DFT results

Calculations on Fe3ZnC (Pm-3m) (+0.8% biaxial strain in the (001) plane) with DFT-r2SCAN yield a magnetization M of 1.4 μ_B/atom.
Calculations on VNbSe4 (P21/c) with DFT-r2SCAN yield a magnetization M of 0.3 μ_B/atom.
Calculations on a freestanding sheet of GeCrTe3 (biaxially strained in plane by +2%) with DFT-r2SCAN yield a magnetization M of 0.6 μ_B/atom.
With DFT (LDA), we obtain for L12 Fe3Ga (Pm-3m) (AFM, alternating (111) planes) a magnetization M of 0.0 μ_B/atom.
With PBE+U, we obtain for hexagonal Ba3NiV2O9 (P63/mmc) a magnetization M of 0.1 μ_B/atom.
Calculations on FePt (Pm-3m) with DFT-PBEsol (remark: not the ground state) yield a magnetization M of 1.7 μ_B/atom. Experimentally, FePt (P4/mmm) has a net moment of 1.7 μB/atom.
Calculations on Co2NiAl3 (P-3m1) with LDA (VWN) yield a magnetization M of 0.1 μ_B/atom.
With DFT-PBEsol, we obtain for trigonal Fe2Mn (P-3m1) (remark: not the ground state) a magnetization M of 0.4 μ_B/atom.
Calculations on tetragonal FePt3 (P4/mmm) with DFT-r2SCAN yield a magnetization M of 0.0 μ_B/atom. In experiments on FePt3 (disordered, Fm-3m), the saturation moment per atom is 1 μB (disordered by plastic deformation, 24.9 at.% Fe).
With PBE+U, we obtain for rhombohedral Pb3V4O13 (R3m) a magnetization M of 0.0 μ_B/atom.
With DFT-PBE, we obtain for cubic AgCuNiBi (F-43m) (at the lattice parameters of AgCuNiSn) a magnetization M of 0.0 μ_B/atom.
Calculations on MnFeNi6 (P4/mmm) with WC yield a magnetization M of 1.2 μ_B/atom.
With DFT-r2SCAN, we obtain for FeCo4Ni (P3m1) (+0.5% biaxial strain in the (0001) plane) a magnetization M of 1.7 μ_B/atom.
Calculations on mu-Nb6Co7 (R-3m) (under biaxial strain of +3% in the (0001) plane) with DFT-PBEsol yield a magnetization M of 0.1 μ_B/atom.
Calculations on CuZn3O4 (C2/m) (-1.5% biaxial strain in the (001) plane) with DFT-r2SCAN yield a magnetization M of 0.1 μ_B/atom.
Calculations on rhombohedral Fe2Co2Ni (R3m) (under biaxial strain of -1.5% in the (0001) plane) with DFT-PBE yield a magnetization M of 1.8 μ_B/atom.
Calculations on orthorhombic CaTiAsBr (Pmm2) with DFT-r2SCAN (remark: doubtful: the run may have ended in a false, metastable or unconverged electronic or spin state) yield a magnetization M of 0.1 μ_B/atom.
With SCAN, we obtain for beta-manganese(II) pyrovanadate (ε_[010] = +1.2%, uniaxial) a magnetization M of 0.9 μ_B/atom.
With TPSS, we obtain for NiGa2S4 (C2/m) (+1.5% uniaxial strain along [010]) a magnetization M of 0.0 μ_B/atom.
With DFT (LDA), we obtain for H2NiO2 (P-3m1) (started as C2/m) a magnetization M of 0.4 μ_B/atom.
With DFT-HSE06, we obtain for tetragonal Ba2MnHgS4 (P4/mmm) (strained +1.5% in shear between [100] and [001]) a magnetization M of 0.6 μ_B/atom.
With DFT-PBEsol, we obtain for tetragonal CoNiAl2 (P4/mmm) a magnetization M of 0.1 μ_B/atom.
Calculations on trigonal Cr3PtSeTe3 (P3m1) with DFT-PBEsol yield a magnetization M of 1.2 μ_B/atom.
Calculations on tetragonal FePt2Ni (P4/mmm) (strained +0.75% in shear between [100] and [001]) with revPBE yield a magnetization M of 1.2 μ_B/atom.
Calculations on tetragonal Lu4Mn3O12 (I4/mmm) with PBE+U yield a magnetization M of 0.5 μ_B/atom.
With DFT-PBE, we obtain for Fe5Ga3Al2 (C2/m) a magnetization M of 0.9 μ_B/atom.
With DFT-r2SCAN, we obtain for trigonal Mn2PBr (P3m1) (remark: not the ground state) a magnetization M of 1.9 μ_B/atom.
Calculations on Co3Ni3Cd2N2 (Pmmm) (+3% uniaxial strain along [100]) with DFT-PBEsol yield a magnetization M of 0.3 μ_B/atom.
With DFT-r2SCAN, we obtain for beta-cobalt metal a magnetization M of 1.8 μ_B/atom. Measurements on Co (Fm-3m) find a saturation moment per atom of 1.8 μB (fcc).
With DFT (LDA), we obtain for TiSe2 (Fm-3m) (at 2 GPa) a magnetization M of 0.1 μ_B/atom.
Calculations on tetragonal Mn2AuZn (P4/mmm) (ε_[110] = +2.25%, uniaxial) with WC (remark: not the ground state) yield a magnetization M of 1.9 μ_B/atom.
Calculations on EuCr4Al8 (I4/mmm) with PBE+U yield a magnetization M of 0.3 μ_B/atom.